Calculated properties

Calculations on Si<sub>As</sub> in BiLi<sub>2</sub>AsO<sub>6</sub> (R3) (1 in 4) with DFT-PBEsol yield a unit-cell parameter a of 5.170 Å, a length of lattice vector c of 14.13 Å, a ⟨d<sub>NN</sub>⟩ (dopant site, 6-fold coordination) of 1.800 Å and a relative change in volume per atom of -0.884 %. With revPBE, we obtain for the (001) Ni<sub>4</sub>HfAs<sub>2</sub> surface (P4<sub>2</sub>/mnm) (7.5 Å film) (remark: doubtful: it includes the strain energy of another functional's geometry) an E<sub>surf</sub> of 1.46 J/m^2. Calculations on a freestanding sheet of graphite (C) (P6<sub>3</sub>/mmc) (1 layer) with DFT (LDA) (remark: doubtful) yield a work function Φ of 4.45 eV. Experiment gives C (graphene monolayer, P63/mmc) a work function of 4.47 eV (monolayer, UPS). With BLYP, we obtain for the (001) surface of β-TaNO (P21/c) (10.1 Å film) an E<sub>vac</sub> − E<sub>CBM</sub> of 4.85 eV. Calculations on the (11-20) MoHfCN surface (P3m1) (5.9 Å film) with DFT-r2SCAN yield a computed electronic band gap of 0.00 eV. Calculations on a thin (001)-oriented layer of FeS<sub>2</sub> (about 8 Å thick) with HSEsol yield a computed minimum direct band gap of 2.278 eV. With DFT-PBEsol, we obtain for the (11-20) AlScO<sub>3</sub> surface (R3c) (10.1 Å film) a computed electronic band gap of 3.87 eV. With DFT-PBE, we obtain for the (11-20) wurtzite InAs surface (P6<sub>3</sub>mc) (12.9 Å film) an E<sub>vac</sub> − E<sub>CBM</sub> of 4.20 eV. Measurements on InAs (phase not stated) find an electron affinity of 4.9 eV (vacuum-cleaved surface). With DFT-PBE, we obtain for a thin (010)-oriented layer of TiGe<sub>2</sub> (about 11 Å thick, with Si for the outermost Ge) a computed electronic band gap of 0.00 eV. With SevenNet-0 (machine-learned potential), we obtain for Cr<sub>3</sub>TiCu<sub>2</sub>S<sub>8</sub> (R-3m) a volume of 17.4 A^3/atom. With DFT (LDA), we obtain for a freestanding sheet of PAsO<sub>4</sub> (Pnma) (1 layer) a formation enthalpy of -1.75 eV atom⁻¹. Calculations on the (100) WGeSi surface (I4mm) (8.1 Å film) with DFT-PBEsol yield a mean nearest-neighbour distance of 2.577 Å, a z<sub>max</sub> − z<sub>min</sub> of the slab's atomic positions of 6.679 Å and a separation of the closest pair of atoms of 2.505 Å.